N₆H₂₄Sb₄S₃O₁₂F₁₂ (P3, trigonal) by r2SCAN+rVV10, corrected for spin-orbit coupling -> heat of formation -1.3 eV/atom
YAP (AlYO₃) by PBE+D3 -> heat of formation -3.4 eV/atom; vs experiment: formation enthalpy -1813.4 kJ/mol, or -3.7589 eV/atom (perovskite, 298 K)
Fe2P (P-62m) by PBE0 -> heat of formation -0.3 eV/atom; vs experiment: formation enthalpy -160.2 kJ/mol (298 K)
NaCl-type LaTe by AM05 -> heat of formation -1.6 eV/atom; vs experiment: formation enthalpy -279.2 kJ/mol (298 K, Knudsen effusion mass spectrometry)
SrO₂H₂ (Pnma, orthorhombic) by r2SCAN+rVV10 -> heat of formation -2.0 eV/atom; vs experiment: formation enthalpy -959.4 kJ/mol (298 K)
Nb₂K₃AsSe₁₁ (Cc, monoclinic) by MS2 -> heat of formation -0.8 eV/atom
Sr-åkermanite (MgSr₂Si₂O₇) by LAK -> heat of formation -3.2 eV/atom; vs experiment: formation enthalpy -921.74 kcal/mol (298 K)
MgCs₂Ge₃Se₈ (P2₁2₁2₁, orthorhombic) by DFT (PBEsol) -> heat of formation -0.7 eV/atom
CoLuC₂ (Amm2, orthorhombic) by DFT (PBEsol) -> heat of formation -0.4 eV/atom
hexagonal perovskite Nb₄Ba₅O₁₅ by RPBE -> heat of formation -2.7 eV/atom
Au₃Hf (Pmmn, orthorhombic) by r2SCAN+D3 -> heat of formation -0.5 eV/atom
B2 LaMg (Pm-3m) by AM05 -> heat of formation -0.1 eV/atom; vs experiment: formation enthalpy -4.3 kcal/mol (298 K)
ICl (P2₁/c, monoclinic) by RPBE (remark: it relaxed far from the starting structure) -> heat of formation -0.2 eV/atom; vs experiment: formation enthalpy -8.4 kcal/mol (298 K)
VAg₂I₃O₁₁ (Pbca, orthorhombic) by BLYP -> heat of formation -0.6 eV/atom
CdSb (Pbca) by PBE0 -> heat of formation -0.1 eV/atom; vs experiment: formation enthalpy -15.1 kJ/mol (298 K)
GaHfNi₂ (Fm3̄m, cubic) by BLYP -> heat of formation -0.5 eV/atom
Mo₂Zr Laves phase by MACE-MPA-0 (a learned potential that was trained on PBE), at its own relaxed structure and not DFT's -> heat of formation -0.1 eV/atom; vs experiment: formation enthalpy -17.4 kJ/mol (powder, high-temperature direct synthesis calorimetry)
rock-salt TaN by OFR2 -> heat of formation -1.0 eV/atom; vs experiment: TaN (phase not stated): formation enthalpy -252 kJ/mol, or -1.31 eV/atom (298 K)
Th3P4-type La₃S₄ by vdW-DF3-opt2 -> heat of formation -2.3 eV/atom; vs experiment: formation enthalpy -401 kcal/mol (298 K)
ZnCs₂Ge₃Se₈ (P2₁2₁2₁, orthorhombic) by DFT (r2SCAN) -> heat of formation -0.8 eV/atom
Tl₆SeI₄ (P4/mnc, tetragonal) by PBE+D3 -> heat of formation -0.6 eV/atom; vs experiment: formation enthalpy -609.7 kJ/mol, or -0.5745 eV/atom (298 K, EMF)
Tl4PbTe3 (I4/mcm) by DFT (PBE) -> heat of formation -0.3 eV/atom
TlGaTe2 (I4/mcm) by SCAN -> heat of formation -0.4 eV/atom
livingstonite HgSb₄S₈ by MS2 -> heat of formation -0.3 eV/atom
cubic Laves phase Ru₂La by r2SCANh -> heat of formation -0.1 eV/atom
CuBiOSe (P4/nmm, tetragonal) by BEEF-vdW -> heat of formation -0.7 eV/atom
pyrite-type SiP₂ (Pa3̄, cubic) by hybrid DFT (HSE06) -> heat of formation -0.1 eV/atom
RbFeMo2O8 (P-3m1) by r2SCAN+D4 -> heat of formation -2.1 eV/atom
Ca₁₀Ge₁₆B₆O₅₁ (Pba2, orthorhombic) by hybrid DFT (HSE06) -> heat of formation -2.3 eV/atom
Sn₃Zr₅ (P6₃/mcm, hexagonal) by PET-MAD (a learned potential that was trained on r2SCAN), at its own relaxed structure and not DFT's -> heat of formation -0.6 eV/atom; vs experiment: formation enthalpy -569.6 kJ/mol (direct synthesis calorimetry)
Sn₂Mn (I4/mcm, tetragonal) by DFT (PBEsol) -> heat of formation 0.0 eV/atom; vs experiment: formation enthalpy -27.4 kJ/mol (tetragonal, 298 K)
InCl₃ (C2/m, monoclinic) by r2SCAN0 -> heat of formation -1.4 eV/atom; vs experiment: formation enthalpy -537 kJ/mol (298 K)